DFT results

With GGA-PBEsol, we obtain for rhombohedral La2MgSe6Si (R-3) a volume of 23.6 A^3/atom.

With r²SCAN, we obtain for tetragonal Cu2O4Zn (I41/a) a volume of 9.7 A^3/atom.

Calculations on orthorhombic AgAu4Sb (Cmmm) with HSE yield a volume of 18.9 A^3/atom.

Calculations on tetragonal AuCu9Sn2 (P4/mmm) with HISS yield a volume of 14.0 A^3/atom.

With N12, we obtain for rhombohedral Li2ReS3 (R-3c) a volume of 14.1 A^3/atom.

Calculations on tetragonal Cs2GeSe4Zn (P4/nbm) with GGA-PBEsol yield a volume of 30.1 A^3/atom.

Calculations on tetragonal As4CdGe2Zn (I-4) (-0.8% uniaxial deformation along [001]) with CHGNet 0.3.0 (machine-learned potential) yield a volume of 25.2 A^3/atom.

With rev-vdW-DF2, we obtain for tetragonal BrLiO2 (P42/ncm) a volume of 14.1 A^3/atom.

Calculations on rhombohedral Mg4O7Zn3 (R-3m) (R-3m ordering, 14% unlike pairs) with r²SCAN yield a volume of 9.5 A^3/atom.

Calculations on cubic monosilane (SiH4) (I-43m) (under 1 GPa) with HSE06+D3 yield a volume of 11.7 A^3/atom.

Calculations on rhombohedral B4NPSb2 (R3m) with PET-MAD-S 1.6 (machine-learned potential) yield a volume of 13.7 A^3/atom.

Calculations on Ge2SSe (Pmn21) (-0.8% biaxial strain in the (010) plane) with r²SCAN+rVV10 yield a volume of 22.0 A^3/atom.

With r²SCAN, we obtain for monoclinic In2N7Sc5 (C2/m) (C2/m ordering, 38% unlike pairs) a volume of 11.8 A^3/atom.

With SevenNet-l3i5 (machine-learned potential), we obtain for L12 Pt3Pu a volume of 17.8 A^3/atom. When it is measured, the volume is 17.29 Å³/atom (diffraction).

Calculations on orthorhombic HfN4Sc3 (Cmmm) (-1% uniaxial deformation along [001]) with MACE-MPA-0 (machine-learned potential) yield a volume of 11.4 A^3/atom.

Calculations on trigonal AgCrI6Rb2 (P-3m1) with HSE yield a volume of 41.9 A^3/atom.

With GGA-PBEsol, we obtain for FePdS2 (P-6m2) (-2% uniaxial strain along [0001]) a volume of 14.6 A^3/atom.

With HSE, we obtain for Ba2MnO3 (P-3m1) (at 4 GPa) a volume of 16.5 A^3/atom. In experiments on Ba2MnO3 (Cc) at ambient pressure, the volume is 17.88 Å³/atom (diffraction).

Calculations on tetragonal CoGa4Mn3 (P4/mmm) with GGA-PBEsol yield a volume of 12.5 A^3/atom.

Calculations on monoclinic BiBrCaTe2 (C2/m) with GGA-PBEsol yield a volume of 35.0 A^3/atom.

With rVV10, we obtain for MnGeTe4 (C2/m) a volume of 27.7 A^3/atom.

Calculations on cubic Ga2OTi6 (Fm-3m) with MS-B86bl yield a volume of 15.0 A^3/atom.

With HSE, we obtain for rhombohedral CdCl6K2Sn (R3) a volume of 30.2 A^3/atom.

Calculations on IrAl2 (Fm-3m) (+1% uniaxial strain along [111]) with CHGNet 0.3.0 (machine-learned potential) yield a volume of 17.3 A^3/atom.